crystal & space group & case & method & remark & result & expt. \\
\hline
InHfSc & P4/nmm, No. 129 & - & WC & - & density of states N(E) averaged over approximately E$_F$ ± 0.2 eV 0.890 states/eV per atom & - \\
V$_2$NbP & Cmcm, No. 63 & - & PET-OMat-S (machine-learned potential) & - & bulk modulus B$_0$ 193 GPa & - \\
C$_{10}$H$_{12}$As$_2$O$_4$ & P$\bar{1}$, No. 2 & - & r2SCAN+D3(BJ) & doubtful & hole eff. mass (directional harmonic avg.) 3.696 m_e & - \\
AlMo$_4$GeC$_2$ & P$\bar{6}$m2, No. 187 & (10$\bar{1}$0)-plane biaxial strain: +1.2% & optB88-vdW & - & calculated bandgap energy 0.00 eV & - \\
Sb$_3$Se$_4$ & P6$_3$/m, No. 176 & - & HSE06 & - & density of states N(E) averaged over approximately E$_F$ ± 0.4 eV 0.384 states/eV per atom & - \\
Na$_2$Cd$_2$GeSn & P$\bar{6}$m2, No. 187 & - & PBEsol & - & density of states N(E) averaged over approximately E$_F$ ± 0.2 eV 0.322 states/eV per atom & - \\
Li$_2$BaO$_2$ & I4$_1$/amd, No. 141 & - & WC & - & mean atomic volume 15.8 Å^3/atom & - \\
Pt$_6$ReCr & P4/mmm, No. 123 & - & LDA & - & mean atomic volume 14.5 Å^3/atom & - \\
Bi$_2$ZrTi$_3$P$_2$ & P$\bar{6}$m2, No. 187 & P3m1 ordering, 23% unlike pairs & HSE06 & doubtful: a label or description may not fit the structure that was computed & density of states N(E) averaged over approximately E$_F$ ± 0.4 eV 0.361 states/eV per atom & - \\
layered lithium chromite & R$\bar{3}$m, No. 166 & uniaxial strain ε = -1.6% along [0001] & rigid-ion Morse (force field) & not the ground state & mean atomic volume 8.7 Å^3/atom & unstrained LiCrO2 (R-3m): volume = 8.76 Å³/atom (diffraction) \\
C$_{16}$H$_{12}$N$_8$S$_2$ & P$\bar{1}$, No. 2 & - & SOGGA & doubtful: it includes the strain energy of another functional's geometry & formation energy per atom 0.06 eV/atom & - \\
Cr$_3$Mo$_2$C$_2$ & C2/m, No. 12 & - & r2SCAN & - & shortest bond length from Cr to its first coordination sphere 2.018 Å; longest Cr bond length in the first coordination shell 2.095 Å & - \\
SnIn$_2$AgAu$_2$ & R3m, No. 160 & - & mTASK & - & density of states N(E) averaged over approximately E$_F$ ± 0.2 eV 0.315 states/eV per atom & - \\
Cs4AuH3 & Fmmm & Fmmm order & PET-OMat-S (machine-learned potential) & - & energy relative to the ordered Pmmm structure 1.404 meV atom⁻¹ & - \\
K2NiF4-type calcium orthosilicate & - & 4 GPa & PBEsol & - & mean atomic volume 10.3 Å^3/atom & Ca2SiO4 (P21/c) at ambient pressure: volume = 14.02 Å³/atom (298 K, diffraction) \\
C$_5$H$_4$N$_2$O$_3$Se$_2$ & P$\bar{1}$, No. 2 & lattice parameters set to C$_5$H$_4$N$_2$O$_3$S$_2$ values & r2SCAN+D4 & - & calculated lowest direct band-gap energy E$_{dir}$ 2.488 eV & - \\